* open-framework elemental silicon (Si24) in Cmcm, orthorhombic: HSEsol theoretical largest eigenvalue gap in the neighborhood of the Fermi level 0.950 eV, theoretical energy gap between occupied and unoccupied states 0.950 eV [experimental value: band gap 1.3 eV (Si24, orthorhombic, direct, approximate value)]
* Ag2CuPSe4 in I-4, Ge substituting for P, 1 in 5: HSE (remark: doubtful: the k-mesh, or the interpolation on it, may be too coarse) theoretical largest eigenvalue gap in the neighborhood of the Fermi level 1.151 eV
* SrAg6F8 (strontium silver fluoride) in R-3, rhombohedral: evGW0@r2SCAN theoretical largest eigenvalue gap in the neighborhood of the Fermi level 2.969 eV, theoretical energy gap between occupied and unoccupied states 2.969 eV
* LaGe2TaO8 in I-4, tetragonal, Y substituting for La, site fraction 1/4: HSE theoretical largest eigenvalue gap in the neighborhood of the Fermi level 4.890 eV, theoretical energy gap between occupied and unoccupied states 4.890 eV
* TlBr in P63/mmc, Hg substituting for Tl, 1 in 18: HSE06+SOC theoretical largest eigenvalue gap in the neighborhood of the Fermi level 1.053 eV, theoretical energy gap between occupied and unoccupied states 0.936 eV, total spin moment m_s of the cell 0.995 Bohr magnetons, largest local spin magnetic moment μ_spin 0.392 Bohr magnetons, magnitude of the largest atomic orbital magnetic moment 0.002 Bohr magnetons [experimental value: undoped TlBr (Pm-3m): band gap 2.68 eV]
* B3N2As in I-4m2, neutral B vacancy (next to 4 N), 30-atom cell: LAK theoretical largest eigenvalue gap in the neighborhood of the Fermi level 1.282 eV, theoretical energy gap between occupied and unoccupied states 0.000 eV
* Cd7Se2Te5 in R3m, rhombohedral, Zn substituting for Cd (site 4 of 7), site fraction 1/21: AM05 theoretical largest eigenvalue gap in the neighborhood of the Fermi level 0.312 eV, theoretical energy gap between occupied and unoccupied states 0.312 eV [experimental value: Cd7Se2Te5 (alloy, F-43m): band gap 1.39 eV (film, 295 K, band-edge)]
* ordered In0.625Al0.375As in Pm, monoclinic, neutral In monovacancy (site 2 of 5), supercell size: 32 atoms: HISS (remark: doubtful: the moment doesn't fit the electron count, so bands are partly filled on this k-mesh) theoretical largest eigenvalue gap in the neighborhood of the Fermi level 0.546 eV, theoretical energy gap between occupied and unoccupied states 0.000 eV, total spin moment m_s of the cell 1.5 Bohr magnetons, largest local spin magnetic moment μ_spin 0.420 Bohr magnetons
* cadmium tin diphosphide chalcopyrite: HSE theoretical largest eigenvalue gap in the neighborhood of the Fermi level 1.167 eV, theoretical energy gap between occupied and unoccupied states 1.167 eV [experimental value: band gap 1.17 eV (chalcopyrite, 298 K, direct)]
* In2GaBP4 in Pm, monoclinic, neutral In monovacancy (site 2 of 2), supercell size: 32 atoms: r2SCAN+rVV10 theoretical largest eigenvalue gap in the neighborhood of the Fermi level 0.346 eV, theoretical energy gap between occupied and unoccupied states 0.000 eV
* In6P4AsSb in C2, neutral O interstitial, 36-atom cell: HSE theoretical largest eigenvalue gap in the neighborhood of the Fermi level 0.891 eV, theoretical energy gap between occupied and unoccupied states 0.891 eV
* tetragonal zirconium oxide sulfide in P4/nmm, tetragonal, neutral O monovacancy, supercell size: 24 atoms: MS-B86bl theoretical largest eigenvalue gap in the neighborhood of the Fermi level 1.248 eV, theoretical energy gap between occupied and unoccupied states 1.248 eV
* ScIn3S6 in P21/m, neutral S vacancy (site 1 of 6), 40-atom cell: PBE0 theoretical largest eigenvalue gap in the neighborhood of the Fermi level 2.328 eV, theoretical energy gap between occupied and unoccupied states 2.328 eV
* ordered La2S0.5Se2.5 in Immm, orthorhombic, neutral La monovacancy (next to 6 Se), supercell size: 30 atoms: B1WC theoretical largest eigenvalue gap in the neighborhood of the Fermi level 1.013 eV, theoretical energy gap between occupied and unoccupied states 0.000 eV
* SrReO3 (strontium rhenium oxide) in C2/m, monoclinic, Sb substituting for Re, site fraction 1/6: mTASK theoretical largest eigenvalue gap in the neighborhood of the Fermi level 1.054 eV, theoretical energy gap between occupied and unoccupied states 1.054 eV
* GaAl4B3N8 in Cm, monoclinic, neutral N monovacancy (site 5 of 8), supercell size: 48 atoms: GW (G₀W₀@r2SCAN) theoretical largest eigenvalue gap in the neighborhood of the Fermi level 1.811 eV, theoretical energy gap between occupied and unoccupied states 1.726 eV
* AlB5N6 in P3m1, trigonal, Si substituting for B (site 3 of 5), with 20% silicon: LDA theoretical largest eigenvalue gap in the neighborhood of the Fermi level 1.419 eV, theoretical energy gap between occupied and unoccupied states 0.000 eV
* KYIn2Cl6 (potassium yttrium indium chloride) in R3, rhombohedral, Zr substituting for Y, site fraction 1/4: HSE theoretical largest eigenvalue gap in the neighborhood of the Fermi level 2.464 eV, theoretical energy gap between occupied and unoccupied states 1.457 eV, total spin moment m_s of the cell 1 Bohr magnetons, largest local spin magnetic moment μ_spin 0.708 Bohr magnetons
* Mg2Pb4Se5I in P3m1, trigonal, dopants far apart: WC theoretical largest eigenvalue gap in the neighborhood of the Fermi level 0.459 eV, theoretical energy gap between occupied and unoccupied states 0.459 eV
* stannite Cu2HgSiTe4, Ga substituting for Cu, site fraction 1/8: AK13 theoretical largest eigenvalue gap in the neighborhood of the Fermi level 0.356 eV, theoretical energy gap between occupied and unoccupied states 0.000 eV
* NbMoS3Se, As substituting for Se in a sheet, site fraction 1/6: HSE theoretical largest eigenvalue gap in the neighborhood of the Fermi level 1.263 eV, theoretical energy gap between occupied and unoccupied states 0.000 eV
* intermetallic Rb2CaMgBi2 in P-4m2, tetragonal, neutral Ca on the Mg site, supercell size: 24 atoms: r2SCAN+D3(BJ) theoretical largest eigenvalue gap in the neighborhood of the Fermi level 1.217 eV, theoretical energy gap between occupied and unoccupied states 1.217 eV
* FeSeS in P213, neutral H interstitial, 24-atom cell: HSE theoretical largest eigenvalue gap in the neighborhood of the Fermi level 1.276 eV, theoretical energy gap between occupied and unoccupied states 0.000 eV
* ordered Ge0.875Si0.125 in Pm, monoclinic, Al substituting for Ge (site 7 of 7), site fraction 1/28: HSE theoretical largest eigenvalue gap in the neighborhood of the Fermi level 0.365 eV, theoretical energy gap between occupied and unoccupied states 0.000 eV
* CdZn4Te5 in Cm, neutral Te interstitial, 30-atom cell: GW (G₀W₀@PBEsol) theoretical largest eigenvalue gap in the neighborhood of the Fermi level 1.452 eV, theoretical energy gap between occupied and unoccupied states 1.452 eV
* ordered Cd0.75Hg0.25Se in Pmn2_1, orthorhombic, Au substituting for Hg, site fraction 1/4: HSE theoretical largest eigenvalue gap in the neighborhood of the Fermi level 0.870 eV, theoretical energy gap between occupied and unoccupied states 0.000 eV
* Sr4TiCoO8 (strontium titanium cobalt oxide) in Cmmm, orthorhombic: B3LYP theoretical largest eigenvalue gap in the neighborhood of the Fermi level 2.520 eV, theoretical energy gap between occupied and unoccupied states 2.520 eV, largest local spin magnetic moment μ_spin 0.913 Bohr magnetons
* UH2O4 in Cmce, orthorhombic: DD-RSH-CAM theoretical largest eigenvalue gap in the neighborhood of the Fermi level 5.904 eV, theoretical energy gap between occupied and unoccupied states 5.904 eV
* Cd3Zn5Se4Te4 in R3m, rhombohedral, S substituting for Se (site 4 of 4), site fraction 1/12: HSE theoretical largest eigenvalue gap in the neighborhood of the Fermi level 0.918 eV, theoretical energy gap between occupied and unoccupied states 0.918 eV
* ordered Mg0.5Zn0.5Se in Cm, monoclinic, Ni substituting for Zn (site 1 of 2), biaxially strained by +0.8% in the (10-10) plane ({211} in cubic notation), substituted fraction 1/8: PBEsol+SOC theoretical largest eigenvalue gap in the neighborhood of the Fermi level 0.558 eV, theoretical energy gap between occupied and unoccupied states 0.000 eV
* Cu2GaAlS2Se2 in C2, Pd substituting for Cu (site 2 of 2), 1 in 10: r²SCAN theoretical largest eigenvalue gap in the neighborhood of the Fermi level 0.837 eV, theoretical energy gap between occupied and unoccupied states 0.292 eV
* ordered Ga0.125Al0.875P in P3m1, trigonal, neutral P monovacancy (site 4 of 8), supercell size: 64 atoms: HSE (remark: doubtful) theoretical largest eigenvalue gap in the neighborhood of the Fermi level 0.879 eV, total spin moment m_s of the cell 0.500 Bohr magnetons, largest local spin magnetic moment μ_spin 0.039 Bohr magnetons